Simulation summary

## Sr2ZrSnO6 (I4/m), -0.75% biaxial strain in the (100) plane
GGA-PBEsol results
V/N: 13.4 Å3/atom

## FMg$_2$ScSe$_3$ (P-6m2, No. 187), +3% biaxial strain parallel to (0001)
WC results
V/N: 19.1 Å3/atom

## Al$_2$Co$_2$Ga (P3m1, No. 156)
MACE-MPA-0 (machine-learned potential) results
V/N: 13.7 Å3/atom

## rock-salt baria
rigid-ion Morse (force field) results
V/N: 20.8 Å3/atom

## Ga8TeSe7 (P3m1), -2.4% biaxial strain in the (0001) plane
PBE+D3(BJ) results
V/N: 24.4 Å3/atom

## 2H-indium monoarsenide
GGA-PBEsol results
V/N: 28.8 Å3/atom
experiment: InAs (F-43m): volume = 27.79 Å³/atom (diffraction)

## Li$_2$MgO$_4$Si (P-3m1, No. 164)
rigid-ion Morse (force field) results
V/N: 11.1 Å3/atom
experiment: Li2MgO4Si (P21/c): volume = 10.51 Å³/atom (diffraction)

## Mo$_3$S$_5$Se$_3$Sn (P3m1, No. 156)
PBE+D3(BJ) results
V/N: 19.2 Å3/atom